DFT results

In the lab, MgSiO3 (R-3) shows a shear modulus of 132 GPa (ilmenite, 298 K, Voigt-Reuss-Hill average), a C11 of 472 GPa (ilmenite structure, 298 K), a C12 of 168 GPa (ilmenite structure, 298 K), a C13 of 70 GPa (ilmenite, single crystal) and a C33 of 382 GPa (ilmenite structure, 298 K). In the lab, MgSiO3 (phase not stated) shows a Young's modulus of 90 GPa (ceramic).
Q: What does DFT (PBEsol) give for akimotoite (magnesium metasilicate) in R-3?
A: The Voigt–Reuss–Hill shear modulus is 125.8 GPa, the Hill-averaged Young's modulus is 312.5 GPa, the C11 is 438.4 GPa, the C12 is 147.2 GPa, the C13 is 80.20 GPa and the C33 is 352.2 GPa.

Experiment gives TiN (Fm-3m) a shear modulus of 173 GPa (Brillouin scattering), a Young's modulus of 350 GPa, a C11 of 625 GPa (cubic), a C12 of 165 GPa (cubic), a C44 of 163 GPa (cubic) and a Poisson's ratio of 0.22 (ceramic).
Q: What does GFN1-xTB (tight binding) give for rock-salt titanium mononitride?
A: The Voigt–Reuss–Hill shear modulus is 102.7 GPa, the Hill-averaged Young's modulus is 269.0 GPa, the C11 is 372.9 GPa, the C12 is 167.0 GPa, the C44 is 102.5 GPa and the ν_VRH is 0.310.

Q: What does MACE-MPA-0 (machine-learned potential) give for YInN2 in P3m1?
A: The Voigt–Reuss–Hill shear modulus is 43.85 GPa, the Hill-averaged Young's modulus is 116.2 GPa, the C11 is 191.2 GPa, the C12 is 98.89 GPa, the C13 is 79.12 GPa and the C33 is 128.2 GPa.

In experiments on Be2C (Fm-3m), the Young's modulus is 314.4 GPa (CaF2 type).
Q: What does DFT (PBEsol) give for Be2C in Fm-3m?
A: The Voigt–Reuss–Hill shear modulus is 238.4 GPa, the Hill-averaged Young's modulus is 516.9 GPa, the C11 is 583.0 GPa, the C12 is 19.30 GPa and the C44 is 213.1 GPa.

Task: estimate the PET-OMAD-S (machine-learned potential) result for CuAu-ordered In0.5Ga0.5Sb.
Answer: Voigt–Reuss–Hill shear modulus 22.69 GPa, Hill-averaged Young's modulus 57.79 GPa, highest zone-center phonon frequency of the computed cell 198.9 1/cm, alloy formation enthalpy from the F-43m parent compounds GaSb and InSb 14.01 meV per atom, ν_VRH 0.273 and longitudinal sound speed in the polycrystalline material 3.592 km/s

Measurements on PbSe (Fm-3m) find a shear modulus of 25.9 GPa (clausthalite), a Young's modulus of 66.9 GPa (clausthalite), a C11 of 124 GPa (300 K), a C12 of 19 GPa (300 K) and a C44 of 16 GPa (cubic).
Q: What does DFT (PBE) give for rock-salt lead(II) selenide?
A: The Voigt–Reuss–Hill shear modulus is 27.47 GPa, the Hill-averaged Young's modulus is 69.02 GPa, the C11 is 116.7 GPa, the C12 is 12.37 GPa and the C44 is 17.36 GPa.

In the lab, InAs (F-43m) shows a shear modulus of 29.5 GPa (isotropic average of measured elastic constants), a Young's modulus of 76 GPa (polycrystal), a C11 of 83.29 GPa (zinc blende, 300 K), a C12 of 45 GPa, a C44 of 39.59 GPa (zincblende, 298 K, n-type, ultrasound) and a Poisson's ratio of 0.3.
Q: What does PET-OMAD-S (machine-learned potential) give for zinc-blende indium(III) arsenide in F-43m?
A: The Voigt–Reuss–Hill shear modulus is 26.31 GPa, the Hill-averaged Young's modulus is 67.93 GPa, the C11 is 76.65 GPa, the C12 is 42.99 GPa, the C44 is 35.49 GPa and the ν_VRH is 0.291.

In the lab, CaO (Fm-3m) shows a shear modulus of 74 GPa (single crystal, 273 K), a Young's modulus of 181 GPa (polycrystal, 273 K), a C11 of 224 GPa (lime, single crystal, 298 K), a C12 of 60 GPa (lime, single crystal, 298 K) and a C44 of 81 GPa (NaCl type, single crystal, 298 K).
Q: What does DFT (PBE) give for rock-salt calcia in Fm-3m?
A: The Voigt–Reuss–Hill shear modulus is 75.20 GPa, the Hill-averaged Young's modulus is 182.4 GPa, the C11 is 204.0 GPa, the C12 is 56.63 GPa and the C44 is 76.22 GPa.